First-principles data

[r2SCAN, from the Fermi surface] Zr5Bi3S in P6_3/mcm: mean plasma frequency = 2.75 eV
[r2SCAN, from the Fermi surface] SrHfZr2N4 in R-3m: mean plasma frequency = 4.68 eV
[r2SCAN, from the Fermi surface] LaY2C6 in C2/m: mean plasma frequency = 6.01 eV
[r2SCAN, from the Fermi surface] Sn4As in R-3m: mean plasma frequency = 6.36 eV
[r2SCAN+rVV10, from the Fermi surface] Sr2AuTe in R-3m: mean plasma frequency = 2.60 eV
[r2SCAN, from the Fermi surface] ScCoSb in F-43m: mean plasma frequency = 3.05 eV
[r2SCAN, from the Fermi surface] rock-salt mercury selenide in Fm-3m: mean plasma frequency = 5.20 eV
[r2SCAN, from the Fermi surface] Ba2HgTaO6 in Fm-3m: mean plasma frequency = 3.33 eV
[r2SCAN+rVV10, from the Fermi surface] cubic perovskite barium bismuthate: mean plasma frequency = 4.09 eV
[r2SCAN, from the Fermi surface] Ca2Th4P5 in P-3m1: mean plasma frequency = 3.02 eV
[r2SCAN, from the Fermi surface] KHg2F6 in R32: mean plasma frequency = 2.78 eV
[PBEsol, from the Fermi surface] Nb2O3F3 in I213: mean plasma frequency = 2.89 eV
[r2SCAN, from the Fermi surface] TlTiS2 in P6_3/mmc: mean plasma frequency = 3.90 eV
[r2SCAN, from the Fermi surface] MgScZr2N4 in I-4m2: mean plasma frequency = 4.72 eV
[r2SCAN, from the Fermi surface] V3GeC2 in P6_3/mmc: mean plasma frequency = 3.63 eV
[r2SCAN, from the Fermi surface] MnP-type platinum silicide: mean plasma frequency = 4.85 eV [experiment: PtSi (Pnma): plasma energy 3.69 eV (film, IR ellipsometry)]